Calculated properties

| Crystal | Space group | Case | experiment | Method | Remark | Result |
|---|---|---|---|---|---|---|
| ZrO2 | P42/nmc | -1.6% uniaxial strain along [100] | unstrained ZrO2 (P42/nmc): volume = 11.16 Å³/atom (diffraction) | rigid-ion Morse (force field) | - | volume 11 Å^3/atom |
| ordered RbCuCl1.5Br1.5 | Cm, No. 8 | -1% axial strain in the [100] direction | - | DFT-PBEsol | - | volume 26 Å^3/atom |
| ZnCu2SnO4 | P4mm, No. 99 | - | - | DFT-r2SCAN | doubtful | mean density of states in a window of roughly ±0.2 eV centred on EF 0.244 states/eV per atom |
| LiZnP | F-43m, No. 216 | at the lattice parameters of LiZnAs | - | MACE-MPA-0 (machine-learned potential) | - | VRH shear modulus G 30.28 GPa; E_Hill 71.93 GPa; single-crystal elastic constant C11 83.24 GPa; single-crystal elastic constant C12 15.92 GPa; single-crystal elastic constant C44 28.22 GPa; Voigt-Reuss-Hill Poisson ratio ν_VRH 0.188 |
| Li2O | Fm-3m, No. 225 | biaxially strained by +1.2% in the (001) plane | - | SevenNet-l3i5 (machine-learned potential) | - | strain energy per atom 1.506 meV per atom; ⟨σ∥⟩ (tension positive) 2.355 GPa |
| Li2ClBr | R-3m | - | - | DFT-PBEsol | - | volume 18 Å^3/atom |
| BaSi | Cmcm | +3% biaxial strain in the (001) plane | - | DFT-PBE | doubtful | mean magnitude of the group velocity on the Fermi surface 3.069 10⁵ m/s |
| LaCoCuSi2 | I-4m2, No. 119 | - | - | DFT-PBEsol | - | volume 16 Å^3/atom |
| zinc-blende GaSb | F-43m, No. 216 | - | shear modulus = 34.2 GPa (isotropic average of measured elastic constants), Young's modulus = 76 GPa (cubic, 298 K), C11 = 90.89 GPa (zinc blende), C12 = 40.3 GPa (at 298 K, from ultrasonic wave velocities), C44 = 44.8 GPa (single crystal, 298 K, adiabatic), Poisson's ratio = 0.3 (sphalerite) | PET-MAD-S 1.6 (machine-learned potential) | - | VRH shear modulus G 28.73 GPa; E_Hill 72.00 GPa; single-crystal elastic constant C11 74.47 GPa; single-crystal elastic constant C12 35.66 GPa; single-crystal elastic constant C44 37.38 GPa; Voigt-Reuss-Hill Poisson ratio ν_VRH 0.253 |
| ordered Si0.5Ge2.5N4 | Pm, No. 6 | - | - | BLYP | - | computed min. direct gap 2.603 eV |
| VTiCN | R3m, No. 160 | -1.5% axial strain in the [0001] direction | - | GFN1-xTB (tight binding) | - | volume 9 Å^3/atom |
| cubic perovskite BaMoO3 | - | - | - | DFT-r2SCAN | without LO-TO splitting | highest Γ-point phonon frequency 531 1/cm |
| WTaS2Se2 | P3m1, No. 156 | - | - | rev-vdW-DF2 | - | mean density of states in a window of roughly ±0.2 eV centred on EF 0.434 states/eV per atom |
| ordered Mg0.75Zn0.25O | P3m1, No. 156 | - | - | MACE-MPA-0 (machine-learned potential) | - | single-crystal elastic constant C44 42.00 GPa; Voigt-Reuss-Hill Poisson ratio ν_VRH 0.327; polycrystalline longitudinal elastic wave velocity vl 7.353 km/s; polycrystalline transverse sound velocity 3.728 km/s; elastic Debye temperature θD 540.0 K |
| Bi2Te3 | - | free-standing 2D crystal, +1% in-plane biaxial strain | - | PBE+D3(BJ) | - | electron affinity 4.5 eV |
| TiPdGe | P-62m | - | volume = 15.52 Å³/atom (293 K, diffraction) | DFT (LDA) | - | volume 15 Å^3/atom |
| Mg6SSe3Te2 | P3m1 | - | - | PBEsol+D3(BJ) | doubtful: it includes the strain energy of another functional's geometry | ΔHf -1.1 eV atom⁻¹ |
| NaWO2 | R-3m, No. 166 | - | - | DFT-PBE | - | mean density of states in a window of roughly ±0.2 eV centred on EF 0.231 states/eV per atom; mean magnitude of the group velocity on the Fermi surface 6.938 10⁵ m/s |
| Cu2BiCl | R3m, No. 160 | - | - | RPBE | - | mean density of states in a window of roughly ±0.2 eV centred on EF 0.234 states/eV per atom |
| L10 NiFe | P4/mmm, No. 123 | - | Fe0.5Ni0.5 (alloy, Fm-3m): ordered moment = 2.6 μB (for Fe, neutron diffraction and magnetometry) | PW91 | - | mean density of states in a window of roughly ±0.2 eV centred on EF 0.633 states/eV per atom; mean magnitude of the group velocity on the Fermi surface 4.525 10⁵ m/s; spin polarisation of the electronic states near the Fermi level -43.40 %; maximum spin magnetic moment on a single atom 2.669 Bohr magnetons |
| Ta2W3Ge5Si5 | Cm, No. 8 | -3.6% [010] uniaxial strain, lateral dimensions fixed | - | DFT-r2SCAN | - | mean density of states in a window of roughly ±0.4 eV centred on EF 0.233 states/eV per atom |
| ordered In0.25Ga0.5Al0.25Se | P3m1, No. 156 | biaxially strained by -1% in the (0001) plane | - | HSE06@PBE | - | computed min. direct gap 1.809 eV |
| SnGe3 | P3m1 | - | - | DFT (LDA) | - | volume 25 Å^3/atom |
| TiGeSiO6 | P2, No. 3 | - | - | DFT-r2SCAN | - | computed Eg 4.7 eV |
| zinc-blende CuCl | F-43m, No. 216 | +2% [001] uniaxial strain, lateral dimensions fixed | unstrained CuCl (F-43m): band gap = 3.5 eV (direct, approximate) | DFT (LDA) | - | computed Eg 0.5 eV |
| half-Heusler TiCoSb | F-43m, No. 216 | - | - | GW (G0W0@PBE) | - | computed min. direct gap 1.961 eV |
| ZrNb4VN6 | P3m1 | - | - | PET-OMat-S (machine-learned potential) | - | volume 11 Å^3/atom |
| ordered Ge0.5Si0.5S2 | I-4, No. 82 | +2.4% axial strain in the [110] direction | - | RPBE | - | volume 26 Å^3/atom |
| zinc-blende GaP | F-43m, No. 216 | - | hole mass = 0.67 m_e (sphalerite) | GLLB-SC | - | mh* (harmonic average over directions) 0.232 mₑ |
| IrNiGeSi | Pmc2_1, No. 26 | - | - | MACE-MPA-0 (machine-learned potential) | without LO-TO splitting | highest Γ-point phonon frequency 373 1/cm |
| Ba2NbSnO6 | P4/mmm, No. 123 | under an applied pressure of 5 GPa | - | DFT-PBEsol | - | unit-cell parameter a 4.080 Å; lattice constant c 8.194 Å; crystallographic density Dx 7.089 g/cm^3; mean distance to the closest neighbouring atom 2.194 Å; mean distance between the niobium site and the 6 closest atoms 2.023 Å |
| HfPtS4 | P2/m, No. 10 | - | - | vdW-DF-C09 | - | computed Eg 0.6 eV |